{"formula": "monoclinic ordered HfGe0.25Si0.75", "sg": "P2_1/m", "xc": "r2SCAN meta-GGA", "average volume per atom [Å^3/atom]": 17}
{"formula": "HfRuGa", "sg": "P-62m", "xc": "r2SCAN meta-GGA", "average volume per atom [Å^3/atom]": 16}
{"formula": "rhombohedral Y6WO12", "sg": "R-3", "experimental value": "volume 13.48 Å³/atom (diffraction)", "xc": "r²SCAN+rVV10", "average volume per atom [Å^3/atom]": 13}
{"formula": "orthorhombic YMnFeO5", "sg": "Pbam", "xc": "r²SCAN+U", "average volume per atom [Å^3/atom]": 11}
{"formula": "trigonal ordered Zr0.25Ti0.75As", "sg": "P3m1", "xc": "r2SCAN meta-GGA", "average volume per atom [Å^3/atom]": 18}
{"formula": "Ti2Cr2C3", "sg": "C2/m", "case": "no spin", "xc": "r2SCAN meta-GGA", "average volume per atom [Å^3/atom]": 10}
{"formula": "CaPb2RuO6", "sg": "R-3", "xc": "r2SCAN meta-GGA", "average volume per atom [Å^3/atom]": 14}
{"formula": "monoclinic Sr4Cu2O7", "sg": "P2_1/c", "xc": "r2SCAN meta-GGA", "average volume per atom [Å^3/atom]": 14}
{"formula": "YMoN3", "sg": "Pna21", "xc": "r2SCAN meta-GGA", "average volume per atom [Å^3/atom]": 12}
{"formula": "rhombohedral GaAlO3", "sg": "R-3", "xc": "r2SCAN meta-GGA", "average volume per atom [Å^3/atom]": 9}
{"formula": "hexagonal HoInO3", "sg": "P6_3cm", "xc": "r²SCAN+rVV10", "average volume per atom [Å^3/atom]": 14}
{"formula": "monoclinic Cu2TeSe2", "sg": "C2/m", "xc": "GGA-PBEsol", "average volume per atom [Å^3/atom]": 20}
{"formula": "Pt2GeO6", "sg": "P42/mnm", "xc": "r2SCAN meta-GGA", "average volume per atom [Å^3/atom]": 10}
{"formula": "tetragonal AcCuOS", "sg": "P4/nmm", "xc": "r2SCAN meta-GGA", "average volume per atom [Å^3/atom]": 18}
{"formula": "orthorhombic Pt3Cu4Ag", "sg": "Pmmm", "xc": "r2SCAN meta-GGA", "average volume per atom [Å^3/atom]": 14}
{"formula": "hexagonal TaBeB", "sg": "P-6m2", "xc": "r2SCAN meta-GGA", "average volume per atom [Å^3/atom]": 10}
{"formula": "rhombohedral Na2Sr2Ag15", "sg": "R-3m", "xc": "GGA-PBEsol", "average volume per atom [Å^3/atom]": 20}
{"formula": "Sr4Ru3O12", "sg": "Pmn21", "xc": "r2SCAN meta-GGA", "average volume per atom [Å^3/atom]": 13}
{"formula": "rhombohedral SnAsTe3", "sg": "R3m", "xc": "r²SCAN+rVV10", "average volume per atom [Å^3/atom]": 30}
{"formula": "trirutile-type MgTa2O6", "experimental value": "volume 11.38 Å³/atom (diffraction)", "xc": "r2SCAN meta-GGA", "average volume per atom [Å^3/atom]": 11}
{"formula": "Lu2S3", "sg": "R-3c", "xc": "HSE06 hybrid DFT", "average volume per atom [Å^3/atom]": 24}
{"formula": "orthorhombic PtGeSe", "sg": "Pca2_1", "experimental value": "volume 18.24 Å³/atom (diffraction)", "xc": "r²SCAN+rVV10", "average volume per atom [Å^3/atom]": 18}
{"formula": "hexagonal Mg2Mn3Al", "sg": "P6_3/mmc", "xc": "r2SCAN meta-GGA", "average volume per atom [Å^3/atom]": 17}
{"formula": "monoclinic NdMoO4", "sg": "P2_1/c", "xc": "HSE06 hybrid DFT", "average volume per atom [Å^3/atom]": 13}
{"formula": "β-NbON", "experimental value": "volume 10.65 Å³/atom (diffraction)", "xc": "rev-vdW-DF2", "average volume per atom [Å^3/atom]": 11}
{"formula": "orthorhombic Ba2Ni3N2", "sg": "Aea2", "xc": "r2SCAN meta-GGA", "average volume per atom [Å^3/atom]": 19}
{"formula": "BaZn", "sg": "Pm-3m", "xc": "r2SCAN meta-GGA", "average volume per atom [Å^3/atom]": 34}
{"formula": "orthorhombic CdAlBiTe", "sg": "Pmn2_1", "xc": "r2SCAN meta-GGA", "average volume per atom [Å^3/atom]": 33}
{"formula": "hexagonal FeCoAs", "sg": "P-62m", "xc": "r2SCAN meta-GGA", "average volume per atom [Å^3/atom]": 12}
{"formula": "hexagonal YAl3Ge3", "sg": "P6_3/mmc", "xc": "r2SCAN meta-GGA", "average volume per atom [Å^3/atom]": 22}
{"formula": "Sr3Bi2O", "sg": "Cmcm", "xc": "r2SCAN meta-GGA", "average volume per atom [Å^3/atom]": 31}
{"formula": "monoclinic Mg2Sn9O13", "sg": "C2/m", "xc": "r2SCAN meta-GGA", "average volume per atom [Å^3/atom]": 15}